Calculated properties

Formula	Space group	Case	Functional	Remark	Result	observed
2H-WSSe	P63mc	-	PBE+D3(BJ)	-	hole mass (harmonic mean over directions) 0.712 m_e	-
InCl3	-	two-dimensional (2D) nanosheet	rSCAN	doubtful	hole mass (harmonic mean over directions) 2.067 m_e	-
ZrSi2O6	C222	+2% uniaxial deformation along [100]	GGA-PBE	-	mean electron effective mass 0.61 m_e	-
AlBN2	P3m1	-3.6% biaxial strain parallel to (0001)	LAK	-	volume 8 Å³/atom	-
VFe2Al	Fm-3m	-2% biaxial strain parallel to (110)	SevenNet-l3i5 (machine-learned potential)	-	lowest optical phonon at the zone centre (negative if imaginary) 205.1 cm⁻¹	-
VFe	Pm-3m	-1.5% biaxial strain in the (001) plane	r²SCAN	doubtful	volume 12 Å³/atom	unstrained VFe (Pm-3m): volume = 12.32 Å³/atom (diffraction)
Ba2PbTi3O9	P4/mmm	-	GGA-PBEsol	doubtful	hole mass (harmonic mean over directions) 1.533 m_e	-
Rh3Cu	Pmmm	-	GGA-PBEsol	-	formation energy 0.1 eV/atom	-
Y2InGaO6	P-6m2	+1% biaxial strain parallel to (0001)	GGA-PBEsol	-	lattice constant a 3.626 Å; lattice constant c 11.67 Å; density 5.727 g/cm³; mean distance to the nearest neighbour 2.062 Å; shortest distance from Ga to its first shell of neighbours 1.847 Å; longest distance from Ga to its first shell of neighbours 2.093 Å	-
hexagonal Ni2In	P63/mmc	-	MACE-MPA-0 (machine-learned potential)	-	volume 14 Å³/atom	volume = 12.97 Å³/atom (diffraction)
2H-PbI2	-	-0.75% biaxial strain parallel to (0001)	PBE+D3(BJ)	-	static dielectric constant 16	unstrained PbI2 (P-3m1): static permittivity = 20.8
YSc2InN4	R3m	+1.5% biaxial strain parallel to (0001)	GGA-PBE	-	strain normal to the (0001) plane -0.747 %	-
WS2	-	two-dimensional (2D) nanosheet, biaxially strained in plane by +1%	r²SCAN	-	calculated smallest direct gap 1.791 eV	-
Si3C	R3m	-	GGA-PBEsol	-	lattice constant a 3.298 Å; lattice constant c 18.07 Å; density 2.816 g/cm³; mean distance to the nearest neighbour 2.015 Å; shortest distance from Si to its first shell of neighbours 1.909 Å; longest distance from Si to its first shell of neighbours 2.346 Å	-
cubic BaTiO3	-	-	MACE-MPA-0 (machine-learned potential)	-	volume 13 Å³/atom	volume = 12.86 Å³/atom (diffraction)
Zr3Si3N8	Pm	in the Ge3Si3N8 lattice	GGA-PBEsol	-	mean distance to the nearest neighbour 1.776 Å; mean distance from the Zr site to its 4 nearest neighbours 2.001 Å	-
4H-ZnSe	-	+3.6% biaxial strain parallel to (0001)	GGA-PBEsol	doubtful	static dielectric constant 11	unstrained ZnSe (cubic, F-43m): static permittivity = 9.1 (300 K)
ordered Mg0.2Zn0.8O	R-3m	strained +2.25% in shear between [0001] and [11-20]	rigid-ion Morse (force field)	-	energy relative to the unstrained cell 1.535 meV/atom; shear stress 2.392 GPa	-
Cs2Cd3N2S	P6/mmm	-	revPBE	doubtful: it includes the strain energy of another functional's geometry	formation energy 0.1 eV/atom	-
Na6CSe	R-3m	-	rSCAN	-	calculated band gap 0.0 eV	-
Pt2CuHg	Fm-3m	-	r²SCAN	-	calculated band gap 0.0 eV	-
FeAl	Pm-3m	+2% uniaxial strain along [001]	GGA-PBEsol	-	lowest optical phonon at the zone centre (negative if imaginary) 353.8 cm⁻¹	-
InGa2PAs2	P3m1	+2% uniaxial strain along [11-20]	GGA-PBE	-	energy relative to the unstrained cell 2.514 meV/atom; uniaxial stress, positive in tension 1.672 GPa	-
In4GaAlSb6	Cm	+3% uniaxial deformation along [100]	PET-OMat-S+D3(BJ) (machine-learned potential)	-	energy relative to the unstrained cell 3.389 meV/atom; uniaxial stress, positive in tension 1.147 GPa	-